1. Y4CuO7 (C2/m): HSE theoretical band gap 0.00 eV
2. C4H4N8 (P21/c): HISS theoretical band gap 3.87 eV
3. strontium indium oxide (SrIn2O4) (Ama2), (001) biaxial strain, ε = +0.75%: HSEsol theoretical band gap 2.71 eV; vs measured: unstrained SrIn2O4 (tunnel structure, Pnma): band gap = 3.6 eV
4. Ti2P2O9 (P21/c), -1.6% uniaxial strain along [010]: r²SCAN (remark: doubtful) hole mass (harmonic mean over directions) 4.846 m_e
5. C3Ge3Si2 (R3m): r²SCAN energy of formation 0.98 eV/atom
6. UIr (P21/c), +4.5% [010] uniaxial strain: optPBE-vdW density of states within about 0.4 eV of the Fermi level 2.460 states/eV per atom, spin polarisation near the Fermi level 48.09 %, largest spin moment on one atom 1.480 μB; vs measured: unstrained UIr (P21/c): ordered moment = 0.6 μB (for U)
7. V2CoGa (Immm): GGA-PBEsol volume 12.3 Å³/atom
8. P2Te3 (P-3m1), on the lattice of As2Te3: vdW-DF2 shear modulus (Hill average) 8.02 GPa, Young's modulus (Hill average) 19.84 GPa, Poisson's ratio (Hill average) 0.237
9. ZnInSbTe (R3m), at the lattice parameters of ZnInAsTe: GGA-PBEsol hole mass (harmonic mean over directions) 0.115 m_e
10. strontium orthovanadate (Sr3V2O8) (R-3m), +1.5% [1-100] uniaxial strain: GGA-PBEsol volume 13.9 Å³/atom; vs measured: unstrained Sr3V2O8 (R-3m): volume = 14.10 Å³/atom (diffraction)
11. AgIn2LaBi2 (P-3m1): GGA-PBEsol theoretical band gap 0.00 eV
12. Co2PtCu (P4mm), on the lattice of Co2NiCu: HSE density of states within about 0.2 eV of the Fermi level 0.293 states/eV per atom, spin polarisation near the Fermi level -23.10 %, largest spin moment on one atom 2.078 μB